{"formula": "BaPd4Bi2", "sg": "P42/mnm, no. 136", "case": "substitutional In on the Bi site, 1/8 substitution", "xc": "HSE12s", "density of states within about 0.4 eV of the Fermi energy [states/eV per atom]": 0.429}
{"formula": "InN", "sg": "F-43m, no. 216", "case": "substitutional Re on the In site, 1/16 substitution", "xc": "r2SCAN+rVV10", "remark": "doubtful: the moment doesn't fit the electron count, so bands are partly filled on this k-mesh", "net μ_spin per cell [Bohr magnetons]": 1.407, "largest local spin magnetic moment μ_spin [Bohr magnetons]": 0.766}
{"formula": "AuAg15In4", "sg": "P4/mmm, no. 123", "case": "neutral Ag vacancy defect (site 5 of 6), 40-site supercell", "xc": "EV93", "density of states within about 0.4 eV of the Fermi energy [states/eV per atom]": 0.311}
{"formula": "Sr2SnO4", "sg": "P42/ncm, no. 138", "case": "substitutional Re on the Sr site, 1/8 substitution", "xc": "vdW-DF2", "remark": "doubtful", "computed largest energy gap near the Fermi level [eV]": 1.185, "experiment": "undoped Sr2SnO4 (Cmce): optical gap = 4.6 eV (roughly, at an unstated temperature, by optical absorption)"}
{"formula": "InSbSTe2", "sg": "Pm, no. 6", "case": "2D slab, 1L", "xc": "rVV10", "remark": "doubtful", "E_vac − E_VBM [eV]": 5.6}
{"formula": "Sc5Au4In", "sg": "P4/mmm", "xc": "DFT-LDA", "computed electronic band gap [eV]": 0.0}
{"formula": "IrCuAl2", "sg": "Cmme, no. 67", "xc": "DFT (PBEsol)", "formation enthalpy [eV atom⁻¹]": -0.7}
{"formula": "Hf2MoPt", "sg": "Fm-3m, no. 225", "case": "substitutional Zr on the Hf site, 6.25% Zr-doped", "xc": "DFT (PBEsol)", "density of states within about 0.4 eV of the Fermi energy [states/eV per atom]": 0.415}
{"formula": "NiAgCu2", "sg": "I4/mmm, no. 139", "xc": "DFT (PBEsol)", "density of states within about 0.4 eV of the Fermi energy [states/eV per atom]": 0.651}
{"formula": "AgAu3Ga4O8", "sg": "R-3m, no. 166", "xc": "HSE06 hybrid DFT", "lattice parameter along the a axis [Å]": 6.018, "c lattice constant [Å]": 18.44, "mass per unit volume [g/cm³]": 9.523, "average nearest-neighbour interatomic distance [Å]": 2.007, "average distance between Au and its 2 nearest neighbours [Å]": 2.061}
{"formula": "Pd2MnTe4", "sg": "I41/amd, no. 141", "case": "substitutional Sb on the Te site, 1/16 substitution", "xc": "BEEF-vdW", "remark": "doubtful: it includes the strain energy of another functional's geometry", "ΔE_sub [eV]": 0.2}
{"formula": "TlCrO2Cl2", "sg": "Pmm2, no. 25", "case": "2D slab, 1L", "xc": "HSE06 hybrid DFT", "magnetic moment [Bohr magnetons per atom]": 0.5}